Hg2RhAl3 in R-3m, at 10 GPa by hybrid DFT (HSE06) -> cell volume per atom 16.1 A^3/atom
C8H4N2Se2 in P21/c, at 1.5 GPa by r2SCAN+D3(BJ)-ATM -> cell volume per atom 11.3 A^3/atom
BaCaSnBiO6 in F-43m, at 3 GPa by DFT (LDA) -> cell volume per atom 14.1 A^3/atom
Ga4Al2As3Bi3 in P3m1 by DFT (r2SCAN) -> cell volume per atom 27.2 A^3/atom
SmB5C in P4mm by DFT (PBEsol) -> cell volume per atom 9.5 A^3/atom
Zr2GeSb3 in P-4m2 by DFT (PBEsol) -> cell volume per atom 22.0 A^3/atom
CaTaNO2 in P4/mmm by DFT (r2SCAN) -> cell volume per atom 12.8 A^3/atom
TaNb5Mo6 in Immm, -1.5% (100) biaxial strain by DFT (r2SCAN) -> cell volume per atom 16.5 A^3/atom
V2Ni3 in Cmcm by DFT (PBEsol) -> cell volume per atom 11.3 A^3/atom
MgC4O4 in I41/amd by MACE-MPA-0 (machine-learned potential) -> cell volume per atom 11.8 A^3/atom
ZnGaAlS4 in I-4, -1.2% (001) biaxial strain by MACE-MPA-0 (machine-learned potential) -> cell volume per atom 21.4 A^3/atom
V4W3 in R-3m by DFT (PBEsol) -> cell volume per atom 14.1 A^3/atom
CdCN2 in R-3m, -1.6% (0001) biaxial strain by hybrid DFT (HSE06) -> cell volume per atom 13.1 A^3/atom; vs measured: unstrained CdCN2 (R-3m): volume 13.10 Å³/atom (diffraction)
K4NiPdS4 in C2/m by DFT (r2SCAN) -> cell volume per atom 23.4 A^3/atom
AgTePSe in R3m by PET-MAD-S 1.6 (machine-learned potential) -> cell volume per atom 27.7 A^3/atom
RbYbBr3 in Pm-3m by DFT (r2SCAN) -> cell volume per atom 35.3 A^3/atom
WSBr2I2 in P1 by rev-vdW-DF2 -> cell volume per atom 33.9 A^3/atom
Tl5AgO2Te in P4/mmm by DFT (PBEsol) -> cell volume per atom 28.4 A^3/atom
Y2RuCo3 in R-3m by DFT (LDA) (remark: doubtful) -> cell volume per atom 14.6 A^3/atom
MnN in I4/mmm, +2% (001) biaxial strain by DFT (LDA) -> cell volume per atom 8.3 A^3/atom
Ru3CuPtNi7 in Pmmm by PET-OMat-S (machine-learned potential) -> cell volume per atom 12.1 A^3/atom
GaAl4P4As in R3m by PET-OMat-S (machine-learned potential) -> cell volume per atom 21.4 A^3/atom
Co2NiGa3 in P4/mmm, -0.5% (001) biaxial strain by DFT (r2SCAN) -> cell volume per atom 11.6 A^3/atom
IrCu6 in R-3m, -1% uniaxial strain along [0001] by DFT (PBEsol) -> cell volume per atom 11.8 A^3/atom
CaPdSn2 in Pnma by DFT (PBEsol) -> cell volume per atom 22.8 A^3/atom
GaAlN2 in Cm, -1.6% biaxial strain in the (001) plane by PET-MAD-S 1.6 (machine-learned potential) -> cell volume per atom 10.7 A^3/atom
MoSe2 in C2/m by DFT (LDA) -> cell volume per atom 19.6 A^3/atom
Au2HPSe4 in P1 by DFT (PBEsol) -> cell volume per atom 22.8 A^3/atom
Nb3Ta2Mo2 in R-3m by hybrid DFT (HSE06) -> cell volume per atom 17.1 A^3/atom
TaAl in Pm-3m by HISS -> cell volume per atom 16.4 A^3/atom
ScTi2CrO6 in R3 by DFT (PBEsol) (remark: doubtful) -> cell volume per atom 10.3 A^3/atom
Sc5Co4Si in P4/mmm by DFT (PBEsol) -> cell volume per atom 15.1 A^3/atom